Simulation summary

InGa5AsSb5 (P3m1)
functional: GGA-PBEsol
energy of formation: -0.13 eV per atom

SrPdAs (P-6m2)
functional: GGA-PBEsol
remark: doubtful: the average over energy may be far from the value at the Fermi level itself, and can even change the other way
density of states within about 0.2 eV of the Fermi level: 0.504 states/eV per atom

rutile SnO2 (P42/mnm), -0.75% biaxial strain in the (100) plane
functional: HSE
volume: 12.0 Å³ per atom
measured: unstrained SnO2 (P42/mnm): volume 11.92 Å³/atom (diffraction)

Co-Pt compound CoPt₄ (I4/mmm, no. 139), -1.6% (001) biaxial strain
functional: EAM (force field)
volume: 14.1 Å³ per atom

cobalt zirconium nitride CoZr₄N₅ (I4/m, no. 87), spins antiparallel between neighbouring (110) planes
functional: HSE
density of states within about 0.4 eV of the Fermi level: 0.177 states/eV per atom
largest spin moment on one atom: 2.158 μB
energy relative to the ferromagnetic start: 38.92 meV per Co atom

ordered SnS₀.₂Te₀.₈ (C2/m, no. 12)
functional: GGA-PBEsol
volume: 29.3 Å³ per atom

silver bifluoride (P6₃/mmc, no. 194), +1.6% (0001) biaxial strain
functional: MACE-MPA-0 (machine-learned potential)
volume: 15.4 Å³ per atom

Nb-Mo-Ru-Co compound NbMoRuCo (F4̄3m, no. 216), -2.4% uniaxial strain parallel to [111]
functional: SevenNet-0 (machine-learned potential)
volume: 14.6 Å³ per atom